DFT results

When As_Te in trigonal Te (P3_121) (under +1.2% of biaxial strain in the (0001) plane, 1 in 27) is calculated with DFT-PBE (remark: doubtful: it includes the strain energy of another functional's geometry), the substitution energy is 0.21 eV.
When Hf2TaSi9C12 (P31m) is calculated with DFT-PBE, the formation energy per atom is -0.11 eV/atom.
We ran DFT-r2SCAN on the ZnSnAsSb (11-20) surface (R3m) (4.3 Å film) and found that its conduction band minimum below the vacuum level is 4.24 eV.
We ran DFT-r2SCAN on V_B^0 (3-fold site) in Ta3B4 (Immm) (35-atom cell) and found that its N(E) within ~0.4 eV of EF is 0.225 states/eV per atom.
When Zr2VC3 (Immm) is calculated with PET-OMat-S (machine-learned potential), the bulk elastic modulus is 225 GPa.
When the ordered Cs0.5Rb0.5H (11-20) surface (R-3m) (4.3 Å film) is calculated with RPBE (remark: doubtful: it includes the strain energy of another functional's geometry), the specific surface energy is 0.13 J m⁻².
When Ge_Bi (next to 1 Se and 5 Te) in BiSbSeTe2 (P1) (1 in 6) is calculated with DFT (LDA) (remark: doubtful: it includes the strain energy of another functional's geometry), the substitution energy is 0.36 eV.
We ran GLLB-SC on the (11-20) surface of GaBP2 (P3m1) (3.5 Å film) and found that its calculated minimum direct band gap is 2.436 eV.
We ran DFT (LDA) on Sb substituting for Mg (site 2 of 3) in Mg5ZnO6 (Cmmm) (1 in 10) (remark: doubtful: it includes the strain energy of another functional's geometry) and found that its substitution energy is 8.09 eV.
When a two-dimensional crystal of GeSSe (P3m1) (3 layers) is calculated with DFT (LDA) (remark: doubtful), the vacuum work function is 5.96 eV.
When B2 CoFe is calculated with DFT-PBEsol, the Fermi velocity averaged over the Fermi surface is 3.688 10⁵ m/s, the electron spin polarization in an energy window around EF is -58.34 % and the maximum spin magnetic moment on a single atom is 2.720 μ_B. In experiments on it, the ordered moment is 2.9 μB (for Fe, ordered alloy, neutron diffraction and magnetometer).
When In_Ge in ordered ThSi0.5Ge0.5O4 (I-4m2) (1 in 4) is calculated with r²SCAN+D3(BJ)-ATM, the net spin magnetization integrated over the cell is 1 μ_B and the maximum spin magnetic moment on a single atom is 0.049 μ_B.
When cubic CsO4Cl is calculated with DFT-r2SCAN, the atomic volume is 20.3 Å³ per atom. As measured, it has a volume of 21.01 Å³/atom (diffraction).
We ran DFT-PBEsol on YTaO4 (I-4m2) and found that its a-axis lattice constant is 3.976 Å, its lattice parameter c is 11.01 Å, its mass per unit volume is 6.373 g/cm^3, its mean nearest-neighbour (NN) spacing is 2.005 Å and its Ta–neighbour distance averaged over the 6 closest atoms is 1.991 Å. Experimentally, YTaO4 (phase not stated) has a density of 7.5 g/cm³ (Nb-activated phosphor).
We ran DFT (LDA) on V_Ga^0 (site 3 of 3) in ordered In0.5Ga0.375Al0.125N (Cm) (32-atom cell, from the pure elements) (remark: doubtful: it includes the strain energy of another functional's geometry) and found that its defect formation enthalpy ΔHf is 7.73 eV.
When ordered Al0.5In0.5GaO3 (R3) is calculated with DFT-PBE, the formation energy per atom is -2.02 eV/atom.